Computed values

compound	space group	case	functional	remark	result	measured
Ca9In4N	P-1	-	r²SCAN+SOC	-	density of states within about 0.4 eV of the Fermi energy 0.634 states/eV per atom	-
Pb2CdS3	Imm2	(100) surface, 8.4 Å film	GGA-PBEsol	-	calculated energy band gap 1.17 eV	-
monoclinic AlNbO4	C2/m	Ta substituting for Al, 1 in 6	Hartree-Fock	-	total spin moment per cell 2 μB; largest local spin magnetic moment μ_spin 0.557 μB	-
Zr8Au(0 0 1) slab	I4/mmm, No. 139	6.3 Å thin film	HSE	doubtful: it includes the strain energy of another functional's geometry	E_surf 1.55 J m⁻²	-
Sc3SbSe2(0 1 0) slab	C2/c, No. 15	17.6 Å thin film	r²SCAN+SOC	doubtful: it includes the strain energy of another functional's geometry	E_surf 0.88 J m⁻²	-
SrMg2Au	Cmcm	(110) surface, 4.1 Å film	r²SCAN	-	mean nearest-neighbour distance 2.751 Å; separation of the film's two opposite outermost atomic planes 2.793 Å; shortest interatomic contact 2.651 Å	-
Fr2HgF2Cl2(1 0 0) slab	I4/mmm, No. 139	9.9 Å thin film	GGA-PBEsol	-	E_vac − E_VBM 5.49 eV	-
Sb2SeTe2	P-1, No. 2	freestanding sheet, 1L nanosheet	HISS+SOC	-	calculated lowest direct band-gap energy E_dir 1.057 eV	bulk Sb2SeTe2 (alloy, R-3m): band gap 0.38 eV (4.2 K, infrared transmission)
Mg4In5Ga	-	(001) film, about 14 Å thick (on the ordered crystal's own axes)	HSE	-	workfunction 3.84 eV	-
La4Ce2CoSn2	Amm2, No. 38	-	mBEEF	doubtful: it includes the strain energy of another functional's geometry	heat of formation -0.43 eV per atom	-
B2 VRu	Pm-3m, No. 221	Ge atom occupying a vanadium lattice site (Ge(V)), Ge doping level: 12.5%	r²SCAN	-	unit-cell parameter a 2.986 Å; ⟨d_NN⟩ (dopant site, 8-fold coordination) 2.564 Å; lattice volume change on a per-atom basis -0.055 %	-
Nb2RhCo	P4/mmm, No. 123	-	OFR2	doubtful	⟨v_F⟩ 3.829 10⁵ m/s	-
BaSrCuGe	-	thin (11-20)-oriented layer, approximately 9 Å thick, indexed in the unit cell of the ordered structure	LDA	-	density of states within about 0.2 eV of the Fermi energy 0.760 states/eV per atom	-
CoCu3Sn6(0 0 1) slab	P21/c, No. 14	4.6 Å thin film	PET-OMat-S (machine-learned potential)	-	E_surf 0.65 J m⁻²	-
trirutile Li2GeF6	-	Pt atom occupying a Li lattice site (Pt(Li)), 1 in every 8 substituted	GGA-PBEsol	-	total spin moment per cell 1 μB; largest local spin magnetic moment μ_spin 0.677 μB	-
rock-salt CdS	-	-	HSE	-	median of the energy distribution of optical transitions 5.556 eV	-
Ti2AlN	R3m, No. 160	neutral Ti monovacancy (V(Ti)) (site 2 of 2), supercell of 28 atoms	GGA-PBEsol	-	density of states within about 0.4 eV of the Fermi energy 0.466 states/eV per atom	-
La2PbI2	R-3m, No. 166	-	r²SCAN+D3(BJ)	-	volume per atom 40.7 A^3/atom	-
Ca3Ni7Ge2	R-3m	-	r²SCAN	-	calculated density 6.221 g/cm3; mean nearest-neighbour distance 2.521 Å; unit-cell parameter a 5.198 Å; c lattice constant 23.14 Å; mean nearest-neighbour (NN) distance of germanium for a coordination number of 6 2.369 Å	-
IrCo2Ga	F-43m	(110) surface, 6.2 Å film	r²SCAN+rVV10	-	density of states within about 0.2 eV of the Fermi energy 0.589 states/eV per atom; spin polarisation in the vicinity of the Fermi level -51.96 %; largest local spin magnetic moment μ_spin 2.306 μB	-
HgZn3STe3	P3m1	(11-20) surface, 4.2 Å film	HSE12s	-	E_vac − E_VBM 6.17 eV	-
Ba2MgSbO6	Fm-3m, No. 225	Mn atom occupying a Sb lattice site (Mn(Sb)), 1 in every 4 substituted	HSE03	doubtful: the cells may be in different spin or electronic states, so their differences needn't come from the stated change	density of states within about 0.4 eV of the Fermi energy 0.328 states/eV per atom	-
Ti5TaRu6(0 0 1) slab	Immm, No. 71	13.0 Å thin film	HISS	-	calculated energy band gap 0.00 eV	-
CrMnRuAs	F-43m, No. 216	-	r²SCAN	-	unit-cell parameter a 6.134 Å; calculated density 8.143 g/cm3; mean nearest-neighbour distance 2.656 Å; shortest interatomic contact 2.656 Å	-
AuGa(1 1 0) slab	Pnma, No. 62	9.3 Å thin film	GGA-PBEsol	-	workfunction 4.43 eV	-
Mg2YPd4Al(10-10) slab	R-3m, No. 166	6.5 Å thin film	r²SCAN	-	E_surf 1.33 J m⁻²	-
Ta2Nb4Si5	C2/c, No. 15	neutral Nb monovacancy (V(Nb)) (16-fold site), 44-atom supercell, elemental reference states	r²SCAN+SOC	doubtful: it includes the strain energy of another functional's geometry	E_form 3.09 eV	-
Ta3Mo2Fe(1 1 0) slab	P4/mmm, No. 123	6.7 Å thin film	r²SCAN	-	density of states within about 0.2 eV of the Fermi energy 0.926 states/eV per atom; spin polarisation in the vicinity of the Fermi level -5.43 %	-
VWC2	P4/mmm, No. 123	-	GGA-PBEsol	-	density of states within about 0.4 eV of the Fermi energy 0.550 states/eV per atom	-
hcp Hf(0001) slab	-	10.0 Å thin film	GGA-PBEsol	-	workfunction 4.45 eV	Hf (P63/mmc): work function 3.53 eV (Richardson plot, bulk metal, thermionic emission)
BaMgS2O8	R-3, No. 148	neutral Ba monovacancy (V(Ba)), 48-atom supercell, elemental reference states	HSE	doubtful: it includes the strain energy of another functional's geometry	E_form 12.79 eV	-
NbWPd2Si2(0 1 0) slab	P21/m, No. 11	3.7 Å thin film	GGA-PBEsol	-	workfunction 4.71 eV	-